DFT results

| Formula | Symmetry | Case | experimental value | Method | Remark | Result |
|---|---|---|---|---|---|---|
| Hg2CdTe3 | P-3m1 | - | - | LDA | - | volume 26.7 Å³ per atom |
| ReCs₃O₄ | I4̄2m, No. 121 | - | - | r2SCAN0 | - | calculated band gap 4.02 eV |
| selenium (Se) | R3̄m, No. 166 | external pressure of 2 GPa | Se (hexagonal, P3121) at ambient pressure: band gap 1.74 eV (300 K) | HSE06+D3(BJ) | - | calculated band gap 0.00 eV |
| Cu₄SrBa₃O₈ | Cm, No. 8 | under biaxial strain of +3% in the (010) plane | - | sX-LDA | - | calculated band gap 0.00 eV |
| NbHfPb₂O₆ | P4/mmm, No. 123 | - | - | OFR2 | - | calculated band gap 0.00 eV |
| C₁₈H₁₀Te₄ | P1̄, No. 2 | external pressure of 1.5 GPa | - | rVV10 | - | lowest optical phonon at the zone centre (negative if imaginary) 34.14 cm⁻¹ |
| Co₃Mn | R3̄m, No. 166 | - | Co0.75Mn0.25 (alloy, Fm-3m): ordered moment 0.6 μB (for Co, average moment) | BEEF-vdW | - | density of states within about 0.4 eV of the Fermi level 1.589 states/eV per atom; spin polarisation near the Fermi level -34.52 %; largest spin moment on one atom 3.083 μB |
| Ni₃PtFe₃Mn | Cm, No. 8 | - | - | PBEsol | not the ground state | shortest distance from Fe to its first shell of neighbours 2.428 Å; longest distance from Fe to its first shell of neighbours 2.622 Å |
| ZnPb₂MgTe₄ | Pmm2, No. 25 | - | - | vdW-DF3-opt2 | - | volume 38.4 Å³ per atom |
| Ru₂Fe | I4/mmm, No. 139 | - | - | PET-OMat-S (machine-learned potential) | - | volume 12.7 Å³ per atom |
| Y3Ni2MnAl3 | P-62m | -2.25% biaxial strain in the (0001) plane | - | LDA | - | magnetic moment 0.30 μB per atom |
| Rb3TaSe4 | I-43m | - | - | HSE03 | - | calculated band gap 2.77 eV |